{"formula": "Hf1 Zr2", "sg": "P6/mmm", "case": "(0001) plane strained biaxially by -0.5%", "xc": "DFT-HSE06", "volume [Å³/atom]": 22.5}
{"formula": "Ta2WO8", "sg": "Cm", "case": "+2.25% biaxial strain in the (001) plane", "xc": "HISS", "computed smallest direct gap [eV]": 3.989, "energy relative to the unstrained cell [meV/atom]": 25.22, "mean in-plane stress, positive in tension [GPa]": 12.91}
{"formula": "Ag1 S2 Sc1", "sg": "P-3m1", "xc": "PET-OMAD-S (machine-learned potential)", "lowest optical phonon at the zone centre (negative if imaginary) [cm⁻¹]": 52.66}
{"formula": "4H-SiC", "sg": "P63mc", "case": "[0001], [1-100] shear strain component = +1.5%", "lab value": "unstrained SiC (3-layer polytype, F-43m): highest zone-centre phonon 795 cm⁻¹ (Raman)", "xc": "DFT-HSE06", "remark": "without LO-TO splitting", "top optical phonon [cm-1]": 943}
{"formula": "Ga2 Ni2 Sn1", "sg": "P-3m1", "case": "-4.5% biaxial strain in (0001), no Poisson relaxation", "xc": "DFT-r2SCAN", "density of states within about 0.2 eV of the Fermi level [states/eV per atom]": 0.224, "energy relative to the unstrained cell [meV/atom]": 60.89, "mean in-plane stress, positive in tension [GPa]": -16.29}
{"formula": "As6 C6 Mn2 Os1", "sg": "P-31m", "xc": "revTPSS", "net moment [μB/atom]": 0.67}
{"formula": "C1 O1 Ti2", "sg": "R3m", "xc": "r2SCAN+D3(BJ)", "volume [Å³/atom]": 9.9}
{"formula": "Sc4Se3STe2", "sg": "C2", "case": "-1% biaxial strain in the (010) plane", "xc": "DFT-r2SCAN", "computed band gap [eV]": 0.93}
{"formula": "ScNb2Mn3", "sg": "P4/mmm", "xc": "LDA (VWN)", "net moment [μB/atom]": 0.36}
{"formula": "Cd2 Ge1 O4", "sg": "C2/m", "xc": "DFT-r2SCAN", "energy of formation [eV/atom]": -1.41}
{"formula": "AgSbO2", "sg": "C2/c", "case": "on the lattice of NaSbO2", "xc": "DFT-r2SCAN", "static permittivity": 21.2}
{"formula": "Cd2PtAg", "sg": "P4/mmm", "xc": "PET-MAD-S 1.6 (machine-learned potential)", "bulk modulus [GPa]": 92}